DFT results

Ca₂BiO₄ (130) surface (space group #55)
functional: DFT-r2SCAN
IP: 4.7 eV

KTa₃S₆ (0001) surface (space group #189)
functional: DFT-r2SCAN
work function: 2.2 eV

Ca₂BiScO₆ (100) surface (space group #14)
functional: DFT-r2SCAN
γ_surf: 1.2 J m-2

AgIn(SeO4)2 (space group C2/m)
functional: DFT-r2SCAN
modulus of rigidity: 20 GPa
modulus of elasticity in tension: 52 GPa

BaMo₂O₄(PO₄)₂ (space group #14)
functional: DFT-r2SCAN
volume: 14 A^3/atom
measured: volume = 13.28 Å³/atom (diffraction)

Mg₂VN₃ (space group #36)
functional: a calculation of effective masses (r2SCAN on HSE06's structure, without spin-orbit coupling)
magnitude of the exchange splitting of the conduction band edge: 0.00 eV
vertical energy gap from the conduction band edge to the next band up: 0.16 eV
minimum splitting between the top two valence bands near the VBM: 0.00 eV
hole effective mass in the lightest direction: 0.80 mₑ
hole effective mass in the heaviest direction: 4.31 mₑ
splitting between the spin-up and spin-down valence band maxima: 0.00 eV

spinel LiCrGeO₄ (space group #74)
functional: DFT-HSE06
calculated E_gap: 4.5 eV

Cu4TiTe4 (space group P-43m), (111) surface
functional: DFT-r2SCAN
remark: may be polar
γ_surf: 0.4 J m-2

tetradymite-type Sb₂Te₂Se (0001) surface
functional: r2SCAN+D4
IP: 5.0 eV

ordered In₀.₇₅Al₀.₂₅Bi (space group #215)
functional: r2SCAN+rVV10
volume: 36 A^3/atom

Pt₁₃Ag₃ (space group #187)
functional: DFT-r2SCAN
K_0: 232 GPa

Zr₂AsS (space group #160)
functional: DFT-r2SCAN
crystallographic density D_x: 6.24 g cm⁻³
decomposition energy (negative if stable): 161 meV atom⁻¹
atomization energy per atom: 5.74 eV/atom
density of states at the Fermi level: 0.61 per eV per atom

Na₂LiMn(CO₃)(PO₄) (space group #1)
functional: r2SCAN+U
lowest Γ-point optical vibrational wavenumber: 61 cm^-1

HfO₂ (space group #137)
functional: G₀W₀@r2SCAN (with r2SCAN's spin-orbit coupling added)
calculated G0W0+SOC direct band gap: 6.88 eV
calculated difference between the direct and fundamental band gaps (G0W0+SOC): 0.08 eV

chalcopyrite LiInTe₂ (101) surface
functional: DFT-r2SCAN
γ_surf: 0.3 J m-2

TiVO3 (space group R-3)
functional: r2SCAN+U
crystallographic density D_x: 4.65 g cm⁻³
decomposition energy (negative if stable): -29 meV atom⁻¹

AuCu3-type YbIn₃
functional: DFT-r2SCAN
modulus of rigidity: 33 GPa
modulus of elasticity in tension: 82 GPa

LuBiO₄ (space group #125)
functional: DFT-HSE06
net spin moment: 0.0 μB per atom

SrNi₂F₆ (space group #162)
functional: r2SCAN+U
volume: 14 A^3/atom

high-temperature Ru₂Ge₃
functional: HSE06 with spin-orbit coupling where it matters, over all directions
electron band mass: 2.72 mₑ

double perovskite Sr₂MgUO₆ (111) surface
functional: DFT-r2SCAN
γ_surf: 1.1 J m-2

ZnFeGaO₄ (space group #74), gap: own, wavelength: 248, period: 100, width: 30, height: 150
functional: Meep, on r2SCAN with the gap of VASP's r2SCAN
wire-grid polarizer extinction ratio at 248 nm: 19.2 dB
WGP transmittance at 248 nm: 52 %

UTcC₂ (space group #62)
functional: r2SCAN, Reuss's bound at 300 K
bulk modulus (Reuss bound) at 300 K calculated with r²SCAN: 240.5 GPa

Ca₂Nb₂O₇ (space group #2)
functional: DFT-r2SCAN
crystallographic density D_x: 3.92 g cm⁻³
decomposition energy (negative if stable): 61 meV atom⁻¹
atomization energy per atom: 6.50 eV/atom
measured: Ca2Nb2O7 (phase not stated): density = 4.496 g/cm³ (from XRD lattice parameters)